DFT results

rhombohedral TlPbTeBr in R3m / PBEsol / E$_{f}$: -0.59 eV per atom
LaNbO4 in P2/c / WC / computed E$_{g}$ (direct): 3.584 eV [expt.: LaNbO4 (monoclinic fergusonite, C2/c): band gap = 4.35 eV (powder, UV-vis diffuse reflectance)]
γ-TiCu in P4/nmm, +3% biaxial strain in the (110) plane, other dimensions held / optB88-vdW / density of electronic states g(E) within roughly 0.2 eV on either side of the Fermi level: 0.655 states/eV per atom / average band velocity magnitude at E$_{F}$: 3.667 10⁵ m/s / E$_{strain}$: 22.39 meV/atom / direction-averaged in-plane stress σ$_{ip}$ (positive for tension): 8.038 GPa
monoclinic SnGe$_{3}$STe$_{3}$ in Pm / PBEsol (remark: doubtful: the gap is so narrow that the bands may be crossed or inverted) / computed band-gap energy: 0.06 eV
Hf2ZrN2 in R3m / TPSS (remark: doubtful: it includes the strain energy of another functional's geometry) / E$_{f}$: -1.47 eV per atom
tetragonal RbMg$_{4}$Sb$_{3}$ in P4/mmm, at 8 GPa / LC-ωPBE+SOC (remark: without LO-TO splitting) / top zone-centre optical mode: 332 1/cm
orthorhombic Sn$_{2}$Pb$_{3}$Si$_{3}$ in Amm2 / rVV10 / volume: 32.5 Å^3/atom
monoclinic MnFeAuC in P2/m / r2SCAN+rVV10 (remark: doubtful: it includes the strain energy of another functional's geometry) / energy relative to the composition-weighted average of Mn$_{2}$AuC and Fe$_{2}$AuC in their R-3m forms: 2.919 meV/atom
orthorhombic Sb$_{4}$Se$_{3}$ in Pnma, at 1 GPa / r2SCAN+D3(BJ) / lattice constant a: 9.428 angstrom / lattice constant b: 8.432 angstrom / c: 10.76 angstrom / density: 5.622 g/cc / average nearest-neighbor distance ⟨d$_{NN}$⟩: 2.583 angstrom / minimum first-shell distance around Sb: 2.559 angstrom
rhombohedral BaCO$_{3}$ in R32, on the lattice of SrCO3 / DD-PBE0 / computed E$_{g}$ (direct): 8.149 eV
V4SiGe3 in R3 / LAK (remark: doubtful: it includes the strain energy of another functional's geometry) / E$_{f}$: -0.25 eV per atom
YOsH6 in R-3m / SCAN+rVV10 / density of electronic states g(E) within roughly 0.2 eV on either side of the Fermi level: 0.087 states/eV per atom / degree of spin polarisation around E$_{F}$: -65.74 % / max. atomic spin moment m$_{s}$: 0.865 μB
monoclinic KLaTi$_{2}$O$_{6}$ in C2/m / r²SCAN (remark: doubtful) / electron effective mass m*: 1.64 m0
tetragonal LiAgGa$_{2}$Te$_{4}$ in I-4, +3.6% uniaxial strain along [110] / Hartree-Fock / volume: 33.9 Å^3/atom
Ca4Zn in I4/mmm, on the lattice of Sr4Zn / AM05 / lowest Γ-point phonon frequency excluding acoustic modes (imaginary reported as negative): 55.11 1/cm
tetragonal PdNi$_{2}$Al in P4/mmm / HSE06 / density of electronic states g(E) within roughly 0.2 eV on either side of the Fermi level: 0.235 states/eV per atom / degree of spin polarisation around E$_{F}$: 7.12 % / Hill shear modulus: 64.11 GPa / E$_{VRH}$: 169.0 GPa / second-order elastic constant C$_{11}$: 224.5 GPa / second-order elastic constant C$_{12}$: 182.4 GPa
trigonal BaNiZnBr$_{6}$ in P312 / PBEsol (remark: doubtful) / orientationally averaged effective hole mass (harmonic average): 2.086 m0
monoclinic HfVSe$_{4}$ in P2/m / vdW-DF2 / incompressibility: 29 GPa
Cu2SnTe3 in Imm2 / SG4 / density of electronic states g(E) within roughly 0.2 eV on either side of the Fermi level: 0.136 states/eV per atom
tetragonal NbNi$_{4}$ in I4/m / PBEsol / volume: 11.6 Å^3/atom
trigonal Ga$_{2}$NAs in P3m1 / PET-OMat-S+D3(BJ) (machine-learned potential) / lowest Γ-point phonon frequency excluding acoustic modes (imaginary reported as negative): 46.49 1/cm
monoclinic Sn$_{3}$SSe$_{2}$ in C2/c / PBEsol / incompressibility: 57 GPa
Au2CrO2 in P-3m1, -1% biaxial strain in the (0001) plane / LDA (remark: doubtful) / density of electronic states g(E) within roughly 0.2 eV on either side of the Fermi level: 0.526 states/eV per atom
cubic YMgLaAg in F-43m / PBEsol / incompressibility: 50 GPa
tetragonal MgVRh$_{2}$ in P4/mmm / PET-OMat-S (machine-learned potential) / volume: 14.6 Å^3/atom
cubic TiPdNiGa in F-43m / OFR2 / volume: 13.6 Å^3/atom
Ca2MgSbAs in Cmc21 / PBEsol (remark: doubtful) / average electronic part of the relative permittivity: 10.60 / κ$_{l}$,avg (300 K): 1.446 W/(m K) / isotopically pure lattice thermal conductivity κ$_{pure}$ at 300 K, averaged over x, y and z: 1.461 W/(m K) / long-wavelength index of refraction (isotropic average): 3.256
orthorhombic Ba$_{4}$SeTe$_{3}$ in Pmmm, at 6 GPa / HSE06 / computed band-gap energy: 2.04 eV
monoclinic InAl$_{2}$GaAs$_{2}$Sb$_{2}$ in Pm, -0.75% biaxial strain in the (010) plane / LDA (remark: doubtful: the gap is so narrow that the bands may be crossed or inverted) / computed E$_{g}$ (direct): 0.061 eV
orthorhombic YMgAl in Imma / optB88-vdW / E$_{f}$: -0.32 eV per atom
rhombohedral LiYSSe in R3m / LMBJ / electron effective mass m*: 0.53 m0
orthorhombic WMoSiN in Pmm2 / TM (remark: doubtful: it includes the strain energy of another functional's geometry) / E$_{f}$: -0.17 eV per atom